Simulation summary

(11-20) trigonal AlGaNP surface (P3m1), d_slab = 5.2 Å by HSE06 hybrid DFT → calculated band gap 2.2 eV
siderite (iron carbonate) (R-3c) by SCAN → density of states N(E) averaged over approximately EF ± 0.4 eV 0.514 states/eV per atom, spin polarisation in the vicinity of the Fermi level -100 %, maximum local spin moment 3.677 Bohr magnetons; vs experimental value: ordered moment = 5 μB (calcite type, for Fe, neutron diffraction)
orthorhombic ordered Si0.5Sn0.5 (Ama2) by DFT (PBEsol) → density of states N(E) averaged over approximately EF ± 0.2 eV 0.103 states/eV per atom
(110) B1 titanium carbide surface, d_slab = 6.1 Å by DFT (PBE) → mean nearest-neighbour distance 2.031 angstrom, film thickness measured between the outermost atomic centers 4.460 angstrom, shortest nearest-neighbor distance 2.009 angstrom
orthorhombic ordered Mg0.875Zn0.125O (Cmmm), N_O (site 2 of 4), 1 of 16 replaced by HSE06 hybrid DFT → calculated largest energy gap near the Fermi level 3.692 eV, calculated energy gap between occupied and unoccupied states 1.538 eV, net spin magnetic moment per cell 1 Bohr magnetons, maximum local spin moment 0.392 Bohr magnetons
(110) tetragonal W4Nb surface (I4/mmm), d_slab = 9.0 Å by DFT (PBEsol) → density of states N(E) averaged over approximately EF ± 0.2 eV 0.699 states/eV per atom
sillimanite (Al2SiO5), Sn_Al (4-fold site), 1 of 8 replaced by HSE06@PBE → calculated largest energy gap near the Fermi level 2.829 eV, calculated energy gap between occupied and unoccupied states 1.372 eV, net spin magnetic moment per cell 1 Bohr magnetons, maximum local spin moment 0.224 Bohr magnetons; vs experimental value: undoped Al2SiO5 (Pnma): band gap = 9.1 eV (single crystal, XPS valence edge plus core-level electron energy loss onset)
rhombohedral ordered GeTe0.75S0.25 (R3m) by DFT (PBE) → elastic constant C44 29.78 GPa, maximum zone-centre phonon frequency ω_max of the modelled cell 232.8 cm-1, energy of mixing ΔE_mix (reference states: GeTe and GeS, both in space group R3m) 19.34 meV per atom, polycrystalline Poisson's ratio ν (Hill average) 0.251, polycrystalline longitudinal sound velocity 3.418 km/s, polycrystalline transverse sound velocity 1.972 km/s